Calculations on Ag2HgI4 (P-42m) with PET-OMAD-S (machine-learned potential) (remark: without LO-TO splitting) yield a maximum zone-center phonon frequency (no LO-TO splitting) of 123 1/cm.
With PET-OMat-S (machine-learned potential), we obtain for tetragonal Sn2Zn4CdMg5 (No. 139) (under biaxial strain of +2.4% in the (001) plane) (remark: without LO-TO splitting) a maximum zone-center phonon frequency (no LO-TO splitting) of 218 1/cm.
With PET-MAD-S 1.6 (machine-learned potential), we obtain for tetragonal Ru2LaSiAs (No. 107) (at a pressure of 4 GPa) (remark: without LO-TO splitting) a maximum zone-center phonon frequency (no LO-TO splitting) of 340 1/cm.
With PET-OMAD-S (machine-learned potential), we obtain for Mg4SnTe5 (Immm) (remark: without LO-TO splitting) a maximum zone-center phonon frequency (no LO-TO splitting) of 222 1/cm.
With optB88-vdW, we obtain for orthorhombic palladium ditelluride (No. 58) (lattice parameters set to NiTe2 values) (remark: without LO-TO splitting) a maximum zone-center phonon frequency (no LO-TO splitting) of 192 1/cm.
With r2SCAN, we obtain for rhombohedral Rh5Mg (No. 155) (under biaxial strain of -2.4% in the (0001) plane) (remark: without LO-TO splitting) a maximum zone-center phonon frequency (no LO-TO splitting) of 345 1/cm.
With HSE06, we obtain for tetragonal InRuZr2 (No. 123) (at a pressure of 4 GPa) (remark: without LO-TO splitting) a maximum zone-center phonon frequency (no LO-TO splitting) of 221 1/cm.
Calculations on hexagonal IrAuO2 (No. 194) with r2SCAN (remark: without LO-TO splitting) yield a maximum zone-center phonon frequency (no LO-TO splitting) of 646 1/cm.
Calculations on β-GaCo (+2% strain applied along the [001] axis) with r2SCAN (remark: without LO-TO splitting) yield a maximum zone-center phonon frequency (no LO-TO splitting) of 246 1/cm.
With PET-OMAD-S (machine-learned potential), we obtain for orthorhombic Pt2SeS (No. 69) (-2.25% strain applied along the [100] axis) (remark: without LO-TO splitting) a maximum zone-center phonon frequency (no LO-TO splitting) of 397 1/cm.
Calculations on tetragonal Ga3Co2Ni (No. 123) with HSE06 (remark: without LO-TO splitting) yield a maximum zone-center phonon frequency (no LO-TO splitting) of 255 1/cm.
Calculations on orthorhombic SnSiGe2 (No. 26) with PBEsol (remark: without LO-TO splitting) yield a maximum zone-center phonon frequency (no LO-TO splitting) of 384 1/cm.
With PBEsol, we obtain for rhombohedral PdCoGe4 (No. 166) (under biaxial strain of -3% in the (0001) plane) (remark: without LO-TO splitting) a maximum zone-center phonon frequency (no LO-TO splitting) of 248 1/cm.
With PET-OMat-S (machine-learned potential), we obtain for ScIr2RhB2 (Cmmm) (remark: without LO-TO splitting) a maximum zone-center phonon frequency (no LO-TO splitting) of 663 1/cm.
With r2SCAN, we obtain for tetragonal Ag4BC (No. 123) (remark: without LO-TO splitting) a maximum zone-center phonon frequency (no LO-TO splitting) of 306 1/cm.
With MACE-MPA-0 (machine-learned potential), we obtain for orthorhombic Ga2NSb (No. 26) (at a pressure of 2 GPa) (remark: doubtful: it relaxed to a cell whose proportions differ from the given one's by over 8%; without LO-TO splitting) a maximum zone-center phonon frequency (no LO-TO splitting) of 371 1/cm.
With r2SCAN, we obtain for monoclinic In2AlSe2P2 (No. 12) (remark: without LO-TO splitting) a maximum zone-center phonon frequency (no LO-TO splitting) of 316 1/cm.
With HSE06, we obtain for tetragonal CuCr2MnN (No. 123) (remark: without LO-TO splitting) a maximum zone-center phonon frequency (no LO-TO splitting) of 552 1/cm.
Calculations on BaCu2Al (R-3m) (+2.25% uniaxial strain along [0001]) with PET-MAD-S 1.6 (machine-learned potential) (remark: without LO-TO splitting) yield a maximum zone-center phonon frequency (no LO-TO splitting) of 307 1/cm.
Calculations on magnesium aluminate spinel (-0.8% strain applied along the [110] axis) with r2SCAN (remark: without LO-TO splitting) yield a maximum zone-center phonon frequency (no LO-TO splitting) of 778 1/cm. In experiments on unstrained MgAl2O4 (cubic spinel, Fd-3m), the highest zone-centre phonon is 782 cm⁻¹ (single crystal, Raman spectroscopy).
Calculations on cubic thorium dioxide (No. 225) (at a pressure of 6 GPa) with PBEsol (remark: without LO-TO splitting) yield a maximum zone-center phonon frequency (no LO-TO splitting) of 470 1/cm. In the lab, ThO2 (Fm-3m) shows a highest zone-centre phonon of 466 cm⁻¹ (by Raman spectroscopy, on a single crystal).
Calculations on monoclinic indium oxide (No. 12) with r2SCAN (remark: without LO-TO splitting) yield a maximum zone-center phonon frequency (no LO-TO splitting) of 643 1/cm. When In2O3 (Ia-3) is measured, the highest zone-centre phonon is 636 cm⁻¹ (at 10 K, by Raman spectroscopy, on a single crystal).
Calculations on trigonal CdScCsBr6 (No. 149) with PBEsol (remark: without LO-TO splitting) yield a maximum zone-center phonon frequency (no LO-TO splitting) of 253 1/cm.
Calculations on rhombohedral ZnCd4Te5 (No. 160) with MACE-MPA-0+D3(BJ) (machine-learned potential) (remark: without LO-TO splitting) yield a maximum zone-center phonon frequency (no LO-TO splitting) of 177 1/cm.
Calculations on rhombohedral RbCsHCl (No. 160) with r2SCAN (remark: without LO-TO splitting) yield a maximum zone-center phonon frequency (no LO-TO splitting) of 557 1/cm.
Calculations on Ba3Lu4O9 (R3) (+0.75% uniaxial strain along [1-100]) with r2SCAN (remark: without LO-TO splitting) yield a maximum zone-center phonon frequency (no LO-TO splitting) of 682 1/cm.
Calculations on orthorhombic YLa3As4 (No. 65) (lattice parameters set to La3YSb4 values) with MACE-MPA-0 (machine-learned potential) (remark: without LO-TO splitting) yield a maximum zone-center phonon frequency (no LO-TO splitting) of 148 1/cm.
With PET-OMAD-S (machine-learned potential), we obtain for trigonal CaBa2Se3 (No. 164) (remark: without LO-TO splitting) a maximum zone-center phonon frequency (no LO-TO splitting) of 211 1/cm.
Calculations on orthorhombic Pb3BaSe4 (No. 65) with HSE06 (remark: without LO-TO splitting) yield a maximum zone-center phonon frequency (no LO-TO splitting) of 153 1/cm.
Calculations on tetragonal AgCsTe (No. 129) with PBEsol (remark: without LO-TO splitting) yield a maximum zone-center phonon frequency (no LO-TO splitting) of 113 1/cm.
Calculations on TiHfTaGe6 (P2) (at 1.5 GPa) with MACE-MPA-0 (machine-learned potential) (remark: without LO-TO splitting) yield a maximum zone-center phonon frequency (no LO-TO splitting) of 282 1/cm.
With HSE06, we obtain for tetragonal FeTi5 (No. 123) (remark: without LO-TO splitting) a maximum zone-center phonon frequency (no LO-TO splitting) of 335 1/cm.